Computed values

| formula | space group | system | theory | result | measured |
|---|---|---|---|---|---|
| copper lead fluoride CuPbF6 | P-1, no. 2 | - | GGA-PBEsol | largest local magnetic moment (spin contribution) 0.768 μB | - |
| sodium cobalt vanadium oxide NaCoV2O6 | C2/m, no. 12 | - | r²SCAN | largest local magnetic moment (spin contribution) 1.010 μB | - |
| barium cobalt copper silicide BaCoCu9Si4 | C2/m, no. 12 | - | GGA-PBE | largest local magnetic moment (spin contribution) 0.000 μB | - |
| As2FeGaO6 | R3, no. 146 | using the Sb2FeGaO6 cell parameters | GGA-PBEsol | largest local magnetic moment (spin contribution) 3.948 μB | - |
| MgCo2O3 | P3m1 | - | GGA-PBEsol | largest local magnetic moment (spin contribution) 2.402 μB | - |
| cesium lutetium manganese oxide CsLuMn2O6 | P-6m2, no. 187 | under an applied pressure of 3 GPa | SCAN | largest local magnetic moment (spin contribution) 2.680 μB | - |
| barium manganese oxide Ba3Mn2O7 | I4/mmm, no. 139 | - | r²SCAN | largest local magnetic moment (spin contribution) 2.960 μB | - |
| cesium manganese iodide CsMnI3 | P63/mmc, no. 194 | +3% biaxial strain parallel to (0001) | GGA-PBE | largest local magnetic moment (spin contribution) 4.229 μB; strain energy per atom 4.219 meV/atom; average in-plane normal stress (+ tensile, − compressive) 0.536 GPa | unstrained CsMnI3 (P63/mmc): ordered moment = 3.7 μB (for Mn, at a low temperature, by neutron scattering) |
| gadolinium oxide Gd2O3 | P-3m1, no. 164 | using the La2O3 cell parameters | LDA (VWN) | largest local magnetic moment (spin contribution) 6.905 μB | - |
| PtNiV2O6 | Pbam | - | PBE+U | largest local magnetic moment (spin contribution) 1.780 μB | - |
| Ni2SiO4 | Fd-3m, no. 227 | moments aligned ferromagnetically | B3LYP | largest local magnetic moment (spin contribution) 1.685 μB | Ni2SiO4 (Pnma): ordered moment = 2.08 μB (for Ni, 2 K, neutron powder diffraction) |
| half-Heusler GdPtBi | - | - | HSE | largest local magnetic moment (spin contribution) 6.904 μB | ordered moment = 7.6 μB (half-Heusler (MgAgAs type), for Gd, 0 K, neutron powder diffraction) |